First-principles data

Calculations on the point defect Sr_K (9-fold site) in Ruddlesden-Popper Ni2K3F7 (1 of 6 replaced) with r2SCAN+rVV10 (remark: not the ground state) yield a M_tot per cell of 7 μ_B and a largest single-site spin moment (m_max) of 1.621 μ_B.
Calculations on Pb2Lu in I4/mmm, no. 139 with PET-MAD-S 1.6 (machine-learned potential) (remark: doubtful: it relaxed to a cell whose proportions differ from the given one's by over 8%) yield a cell volume per atom of 28 Å³/atom. In experiments on it, the volume is 30.03 Å³/atom (diffraction).
Calculations on ordered In0.25Al0.75As in Pmm2, no. 25 with PBEsol yield a Debye temperature from elastic wave velocities of 332.4 K.
Calculations on Hg2Zn3Se3STe in Pm with OFR2 (remark: doubtful: it includes the strain energy of another functional's geometry) yield a formation enthalpy of -0.5 eV/atom.
Calculations on the (110) surface of HfZrAuAg in P4mm (7.3 Å film) with PET-OMAD-S (machine-learned potential) yield a surface energy per unit area of 1.6 J/m2.
Calculations on the (110) facet of CrNb3 in Fm-3m, no. 225 (d_slab = 4.5 Å) with HSE06 (remark: doubtful: it includes the strain energy of another functional's geometry) yield a surface energy per unit area of 2.4 J/m2.
With PET-MAD-S 1.6 (machine-learned potential), we obtain for the neutral point defect Sb_Ir in IrLaSbO in P4/nmm, no. 129 (32-atom supercell, elemental reference states) an energy of formation of 2.5 eV.
Calculations on the (10-10) surface of FeNi2 in P-62m (11.7 Å film) with HSE12 yield a theoretical E_g of 0.0 eV.
With SOGGA11, we obtain for the point defect Lu_Sc (8-fold site) in Sc5Ge3 in P63/mcm, no. 193 (1 of 20 replaced) a substitutional energy of 0.3 eV.
Calculations on Ti substituting for In in InGaAlN3 in P63mc (1 in 8) with HSE06 yield a theoretical largest E_g near the Fermi energy of 1.896 eV and a theoretical occupied-unoccupied gap of 0.000 eV.
Calculations on SnSrS2 in P21/m, no. 11 with HISS yield a theoretical smallest valence-to-conduction band gap at the same k-point of 1.024 eV.
Calculations on the (110) facet of Al4Ni3Ru in P4/mmm, no. 123 (d_slab = 8.3 Å) with N12 (remark: doubtful: it includes the strain energy of another functional's geometry) yield a surface energy per unit area of 2.1 J/m2.
With optPBE-vdW, we obtain for the (101) facet of IrV2Ti2 in I4/mmm, no. 139 (d_slab = 11.9 Å) a workfunction of 3.5 eV.
With optB86b-vdW, we obtain for CaPbAg2Bi2 in Cm a theoretical E_g of 0.0 eV.
With r2SCAN+rVV10, we obtain for the point defect Zn_Co (5-fold site) in Co2YGe2 in Cmme, no. 67 (1 of 12 replaced) a substitutional energy of 0.0 eV.
Calculations on Ag2Pt5Mg in C2/m, no. 12 with PBEsol yield a DOS near E_F (about ±0.4 eV) of 0.644 states/eV per atom.
With AM05, we obtain for the neutral point defect V_Ni in L21 SnNi2Nb (32-atom supercell, elemental reference states) (remark: doubtful: it includes the strain energy of another functional's geometry) an energy of formation of 0.7 eV.
With r2SCAN, we obtain for CdCu2SiS3Se in Cm, no. 8 a directional harmonic mean hole mass ⟨1/m_h*⟩⁻¹ of 0.537 m_e.
Calculations on the point defect N_S (site 5 of 8) in ordered Mg0.375Zn0.625S in P3m1, no. 156 (1 of 24 replaced) with LDA (remark: doubtful) yield a M_tot per cell of 0.482 μ_B and a largest single-site spin moment (m_max) of 0.245 μ_B.
Calculations on a sheet of Sb2SeTe2 in P21/m (2 layers) with rVV10 yield an electron affinity χ of 4.8 eV.
With r2SCAN, we obtain for the neutral point defect La_Sr in Cu9LaSr2 in C2/m, no. 12 (36-atom supercell) a DOS near E_F (about ±0.4 eV) of 0.518 states/eV per atom.
Calculations on the point defect Ag_Ta in Pd2Ta in Immm, no. 71 (1 of 9 replaced) with PBEsol yield a DOS near E_F (about ±0.4 eV) of 0.578 states/eV per atom.
With LDA, we obtain for HfSc3C2Sb2 in P3m1, no. 156 a DOS near E_F (about ±0.4 eV) of 0.449 states/eV per atom.
With HSE12, we obtain for the (110) facet of MoPAs in C2/m, no. 12 (d_slab = 5.9 Å) (remark: doubtful: it includes the strain energy of another functional's geometry) a surface energy per unit area of 1.5 J/m2.
Calculations on Ba substituting for Rb (site 1 of 2) in Rb2GeF6 in P63mc (1 in 8) with AM05 (remark: doubtful: it includes the strain energy of another functional's geometry) yield a substitutional energy of -1.1 eV.
With optPBE-vdW, we obtain for RhAsP in P21/c, no. 14 a directional harmonic mean hole mass ⟨1/m_h*⟩⁻¹ of 0.242 m_e and a median of the optical transition energies of 2.896 eV.
Calculations on scheelite-type barium molybdate with PBEsol yield a unit-cell edge length a of 5.575 angstrom and a unit cell dimension c of 12.63 angstrom. When BaMoO4 (I41/a) is measured, a = 5.56 Å (powder XRD).
With HSE12, we obtain for the point defect Bi_Se (site 2 of 4) in a sheet of Mo2WSe4Te2 (1 of 12 replaced) (remark: doubtful) an electron affinity χ of 4.9 eV.
Calculations on the neutral point defect H_i in PdCoGe4 in R-3m, no. 166 (24-atom supercell, elemental reference states) with SCAN+rVV10 (remark: doubtful: it includes the strain energy of another functional's geometry) yield an energy of formation of 0.9 eV.
With PBEsol+DMFT, we obtain for the point defect Ti_Fe in ordered Cs2K0.5Li0.5FeF6 in R-3m, no. 166 (1 of 4 replaced) a largest long-lived d-shell local moment in the paramagnetic state of 4.838 μ_B and a largest unscreened (instantaneous) d-shell local moment of 4.853 μ_B.
With HSE06, we obtain for the (010) facet of Si2CGe in C2/m, no. 12 (d_slab = 5.3 Å) a workfunction of 4.6 eV.
Calculations on GaRuCrV in F-43m, no. 216 with SCAN+rVV10 (remark: doubtful) yield a total magnetic moment per atom of 0.5 μ_B/atom.